First-principles data

Q: What does HSE06+D3 give for Tl2Hg3Se3S [Cc]?
A: The mean atomic volume is 26.1 Å³/atom.

Task: estimate the DFT-PBE result for CaLaIO6 [P-31c].
Answer: mean atomic volume 15.2 Å³/atom

Task: estimate the DFT-PBE result for BaTeS [Cmcm].
Answer: mean atomic volume 34.0 Å³/atom

Task: estimate the r2SCAN+rVV10 result for NaRh2P2 [Pnma].
Answer: mean atomic volume 18.4 Å³/atom

Task: estimate the r2SCAN+rVV10 result for As4OS3·H2O [P1].
Answer: mean atomic volume 19.6 Å³/atom

Q: What does r2SCAN+rVV10 give for CsAsF6 [R-3m]?
A: The mean atomic volume is 16.7 Å³/atom.

Task: estimate the vdW-DF-cx result for TlPt2Se3 [P-3m1].
Answer: mean atomic volume 22.6 Å³/atom

Q: What does DFT-HSE06 give for LaCeTeF4 [R3m]?
A: The mean atomic volume is 17.8 Å³/atom.

Task: estimate the DFT-r2SCAN result for W2FeB6 [R-3m].
Answer: mean atomic volume 9.1 Å³/atom

Q: What does DFT-r2SCAN give for MgPt2WO8 [C2/m] (no spin)?
A: The mean atomic volume is 11.3 Å³/atom.

Task: estimate the r2SCAN+rVV10 result for K2IrO3 [Immm].
Answer: mean atomic volume 16.7 Å³/atom

Measurements on FeRh (Pm-3m) find a volume of 13.41 Å³/atom (diffraction).
Q: What does DFT-PBE give for CsCl-type FeRh?
A: The mean atomic volume is 13.4 Å³/atom.

Measurements on K2MnSe2 (Ibam) find a volume of 30.44 Å³/atom (diffraction).
Q: What does r2SCAN+rVV10 give for K2MnSe2 [Ibam]?
A: The mean atomic volume is 29.3 Å³/atom.

In experiments on CsAuTe (Pmma), the volume is 39.55 Å³/atom (diffraction).
Q: What does r2SCAN+rVV10 give for CsAuTe [P63/mmc]?
A: The mean atomic volume is 35.7 Å³/atom.

Q: What does DFT-r2SCAN give for Nb3B4As [P-6m2]?
A: The mean atomic volume is 11.1 Å³/atom.

Task: estimate the r2SCAN+rVV10 result for KNaPdO2 [Imm2].
Answer: mean atomic volume 14.5 Å³/atom

Q: What does DFT-r2SCAN give for Nb2Mn4Si5 [Ibam]?
A: The mean atomic volume is 13.2 Å³/atom.

Task: estimate the DFT-PBE result for Cs2MnCl6 [Fm-3m].
Answer: mean atomic volume 32.3 Å³/atom

Experiment gives FeCl2·2H2O (C2/m) a volume of 12.06 Å³/atom (diffraction).
Task: estimate the r2SCAN+rVV10 result for rokühnite (FeCl2·2H2O).
Answer: mean atomic volume 11.9 Å³/atom

In the lab, NbOCl3 (P-421m) shows a volume of 23.43 Å³/atom (diffraction).
Task: estimate the r2SCAN+rVV10 result for NbOCl3 [P-421m] (no spin).
Answer: mean atomic volume 22.8 Å³/atom

Q: What does DFT-r2SCAN give for Tl3Mn3O3(BO3)2 [P321]?
A: The mean atomic volume is 13.6 Å³/atom.

Q: What does r2SCAN+rVV10 give for Hf3Pt3Sb4 [I-43d]?
A: The mean atomic volume is 20.6 Å³/atom.

Task: estimate the r2SCAN+rVV10 result for Be2GaO4H [P-3m1] (non-spin-polarized).
Answer: mean atomic volume 7.6 Å³/atom

Q: What does DFT-r2SCAN give for Na2MgRhH6 [Fm-3m]?
A: The mean atomic volume is 10.0 Å³/atom.

Q: What does DFT-r2SCAN give for BaSmIr [Pnma]?
A: The mean atomic volume is 29.6 Å³/atom.

In experiments on ZrPdSb (Pnma), the volume is 19.17 Å³/atom (diffraction).
Q: What does DFT-r2SCAN give for ZrPdSb [Pnma]?
A: The mean atomic volume is 19.7 Å³/atom.

Q: What does DFT-PBE give for Ba2Be2Al2O7 [R-3m]?
A: The mean atomic volume is 16.3 Å³/atom.

In the lab, SbOF (Pnma) shows a volume of 16.62 Å³/atom (diffraction).
Task: estimate the DFT-PBE result for SbOF [P4/nmm].
Answer: mean atomic volume 14.3 Å³/atom

Task: estimate the r2SCAN+rVV10 result for BaGeN2 [I-42d].
Answer: mean atomic volume 15.6 Å³/atom

Task: estimate the r2SCAN+rVV10 result for LaAlCl [P-3m1].
Answer: mean atomic volume 28.1 Å³/atom

Q: What does r2SCAN+rVV10 give for LuAcS3 [Cmcm]?
A: The mean atomic volume is 24.5 Å³/atom.

Q: What does r2SCAN+D3 give for sulvanite-type Cu3TaTe4?
A: The mean atomic volume is 25.6 Å³/atom.